hexagonal CrBC [P-6m2, No. 187] by PET-OMat-S (machine-learned potential) -> formation energy from the elements 0.18 eV/atom
trigonal GaAl2AsSb2 [P3m1, No. 156] by DFT-LDA -> lowest ω_opt(Γ) (< 0 if imaginary) 44.53 1/cm
monoclinic Ti2PdNiSi4 [Pm, No. 6] by PET-OMat-S (machine-learned potential) -> formation energy from the elements -0.44 eV/atom
cubic ordered Hf0.75Zr0.25N [Pm-3m, No. 221] by DFT (PBEsol) -> average volume per atom 11.4 Å³ per atom
orthorhombic FeCoPd2 [Cmmm, No. 65] by DFT (PBE) -> total magnetic moment per atom 1.40 μB/atom
tetragonal HfZr2TiSe8 [P-42m, No. 111] by HSE06 hybrid DFT -> calculated direct gap Eg,dir 1.018 eV
trigonal Cd3SSeTe [P3m1, No. 156] by DFT (PBEsol) -> mass per unit volume 5.497 g/cm3, mean NN distance 2.610 Å, unit cell dimension a 4.338 Å, c-axis length 10.67 Å, average nearest-neighbor distance at the 4-coordinate Cd site 2.665 Å
cubic MnPd [Pm-3m, No. 221] by optB86b-vdW (remark: not the ground state) -> average volume per atom 14.8 Å³ per atom [observed: volume 15.63 Å³/atom (diffraction)]
Ta2VN3 [P-6m2] by DFT (PBE) -> average volume per atom 10.2 Å³ per atom
tetragonal Cu2PbGeSe4 [I-4, No. 82], ε_biax = -4.5% in the (001) plane, all other strains zero by DFT (PBE) -> energy difference ΔE with respect to the unstrained lattice 38.32 meV atom⁻¹, mean in-plane stress σ∥ (positive = tensile) -5.644 GPa
tetragonal ordered Sc0.75Ga0.25N [P4/mmm, No. 123], with the lattice vectors of Sc3InN4 by SevenNet-0 (machine-learned potential) -> Hill shear modulus 100.5 GPa, E_Hill 249.8 GPa, c11 317.6 GPa, c12 58.30 GPa, c13 112.4 GPa, c33 259.3 GPa
CoFe [Pm-3m] by MACE-MPA-0 (machine-learned potential) -> average volume per atom 11.7 Å³ per atom [observed: volume 11.66 Å³/atom (diffraction)]
trigonal FeNiTe2 [P-3m1, No. 164], -1.5% biaxial strain parallel to (10-10) by MACE-MPA-0 (machine-learned potential) -> average volume per atom 18.3 Å³ per atom
rhombohedral PtCu2Al2 [R3m, No. 160] by PET-OMat-S (machine-learned potential) -> lowest ω_opt(Γ) (< 0 if imaginary) 62.62 1/cm
hexagonal TaPI [P-6m2, No. 187], P-6m2 site ordering, fraction of unlike pairs = 35% by r²SCAN+D3(BJ) -> formation energy from the elements -0.30 eV/atom
rhombohedral CdHfO3 [R32, No. 155] by DFT (PBE) -> average volume per atom 13.6 Å³ per atom